Simulation summary

Y2InGaO6 (#146) by mBJ => calculated smallest direct gap 4.947 eV
cubic Si3N4 by LDA => bulk modulus 305 GPa; vs experiment: bulk modulus = 290 GPa (γ, spinel, equation of state)
cubic PbVO3 (Pm-3m) by optB88-vdW => magnetic moment 0.07 μB per atom
HfSiN2O (#8) by GGA-PBE => density 5.736 g/cm³, mean distance to the nearest neighbour 1.783 Å, lattice constant a 5.536 Å, lattice constant b 9.875 Å, lattice constant c 5.386 Å, β of the conventional cell 99.73 °
DyPt2Si2 (P4/nmm) by r²SCAN => density of states within about 0.2 eV of the Fermi level 1.509 states/eV per atom, spin polarisation near the Fermi level -74.49 %, largest spin moment on one atom 4.673 μB
NbMo3S8 (#44), biaxial ε∥ = -1%, (001) plane by GGA-PBE (remark: doubtful) => density of states within about 0.4 eV of the Fermi level 0.236 states/eV per atom
TaGe2 (P6222), +3% uniaxial strain along [0001] by GGA-PBEsol => mean transverse strain -0.547 %
Hf5B4N (#166) by r²SCAN => density 11.74 g/cm³, mean distance to the nearest neighbour 2.366 Å, lattice constant a 3.340 Å, lattice constant c 41.74 Å, mean distance from the B site to its 6 nearest neighbours 2.391 Å
WPdGe (#189) by PET-OMAD-S (machine-learned potential) => volume 14.9 Å³ per atom
MgZnO2 (Cm), +4.5% uniaxial strain along [010], other dimensions held by r2SCAN+rVV10 => calculated smallest direct gap 2.089 eV; vs experiment: MgZnO2 (alloy, P63mc): band gap = 4.5 eV (film)
WS2, atomically thin sheet, in-plane strain: -2%, biaxial by revPBE => ionization energy 5.53 eV
zinc-blende GaAs (F-43m) by PET-MAD-S 1.6 (machine-learned potential) => volume 22.8 Å³ per atom; vs experiment: volume = 22.59 Å³/atom (diffraction)